Calculated properties

Sr2AuO2F (R-3m) | WC | theoretical band gap: 2.61 eV
Al4CO4 (Cmc21), +1.5% uniaxial strain along [001] | HSE | theoretical band gap: 5.09 eV
Al<sub>2</sub>B<sub>2</sub>As<sub>3</sub>P (No. 6) | AM05 | energy of mixing from AlBP2 and AlBAs2 in the Pmn21 structure: 26.87 meV/atom
L12 VIr<sub>3</sub>, uniaxial strain ∥ [001]: +3% | HSE | volume: 13.8 Å³/atom; vs experimental value: unstrained VIr3 (Pm-3m): volume = 13.85 Å³/atom (diffraction)
Hf<sub>2</sub>Nb<sub>2</sub>Cu (No. 139) | PET-OMat-S (machine-learned potential) | energy of formation: -0.07 eV/atom
In<sub>4</sub>Sb<sub>3</sub>Bi (No. 215), +1.5% biaxial strain parallel to (001) | r²SCAN | lowest optical phonon at the zone centre (negative if imaginary): 34.14 cm⁻¹
bismuth niobate (No. 36), uniaxial strain ∥ [010]: +1.5% | r²SCAN | volume: 14.1 Å³/atom; vs experimental value: unstrained BiNbO4 (P-1): volume = 13.55 Å³/atom (diffraction)
Li4Sr3SnPbN6 (Cm) | GGA-PBEsol | energy of formation: -0.38 eV/atom
V<sub>3</sub>S<sub>4</sub>Se<sub>2</sub> (No. 156), at the lattice parameters of Sn<sub>3</sub>S<sub>4</sub>Se<sub>2</sub> | LAK | density of states within about 0.2 eV of the Fermi level: 0.646 states/eV per atom | spin polarisation near the Fermi level: 84.85 % | largest spin moment on one atom: 1.554 μB
PtZnIn<sub>2</sub> (No. 194) | GGA-PBEsol | density of states within about 0.2 eV of the Fermi level: 0.467 states/eV per atom
magnesium indium selenide (No. 97) | r2SCAN+D3(BJ) | volume: 25.8 Å³/atom
Pb4C3Ge (I-42m) | BEEF-vdW | volume: 22.9 Å³/atom
BaLaO (No. 129) | HSE (remark: without LO-TO splitting) | top optical phonon: 372 cm-1
copper chromium diselenide (No. 160) | r²SCAN | lattice constant a: 3.725 Å | lattice constant c: 19.07 Å | density: 5.947 g/cm³ | mean distance to the nearest neighbour: 2.406 Å; vs experimental value: a = 3.677, c = 19.38 Å (X-ray powder diffraction)
Zr2CO (R-3m), at 2 GPa | r²SCAN | resistivity times mean free path, ρλ (in the basal plane): 9.430 10⁻¹⁶ Ω m² | resistivity times mean free path, ρλ (along c): 29.97 10⁻¹⁶ Ω m²
ordered SrNiRuSi<sub>1.5</sub>Ge<sub>0.5</sub> (No. 5), +1.5% biaxial strain in (001), no Poisson relaxation | GGA-PBEsol | density of states within about 0.2 eV of the Fermi level: 0.414 states/eV per atom | energy relative to the unstrained cell: 5.312 meV/atom | mean in-plane stress, positive in tension: 3.100 GPa
Ba<sub>2</sub>CdTeO<sub>6</sub> (No. 148), +1.2% biaxial strain parallel to (0001) | r²SCAN | static permittivity: 17.5
PbAg<sub>2</sub>S<sub>2</sub> (No. 164) | r²SCAN | theoretical smallest direct gap: 0.739 eV
RbLiTe (No. 187) | r²SCAN | volume: 34.6 Å³/atom
hafnia (No. 31), sheared by +1.12% between the [100] and [010] axes | GW (G₀W₀@LDA) | theoretical band gap: 5.61 eV; vs experimental value: unstrained HfO2 (phase not stated): band gap = 5.55 eV
Zr3Hf2AlC2 (P3m1), on the lattice of Zr3Ta2AlC2 | r²SCAN | resistivity from phonons at 300 K (in the basal plane): 28.38 μΩ cm | resistivity from phonons at 300 K (along c): 187.4 μΩ cm | electron-phonon coupling constant λ: 0.431 | electrons' mean free path at 300 K: 6.538 nm
CaAg<sub>3</sub>Au<sub>2</sub> (No. 44) | r²SCAN | density: 10.58 g/cm³ | mean distance to the nearest neighbour: 2.897 Å | lattice constant a: 5.501 Å | lattice constant b: 5.519 Å | lattice constant c: 7.837 Å | mean distance from Au to its 6 nearest neighbours: 2.762 Å
Al<sub>2</sub>B<sub>3</sub>N<sub>4</sub>P (No. 44) | HSE (remark: doubtful: it includes the strain energy of another functional's geometry) | energy of formation: -0.81 eV/atom
Cu<sub>2</sub>HgBrCl<sub>2</sub>I (No. 1), -0.8% biaxial strain parallel to (001) | DD-RSH-CAM | theoretical band gap: 2.88 eV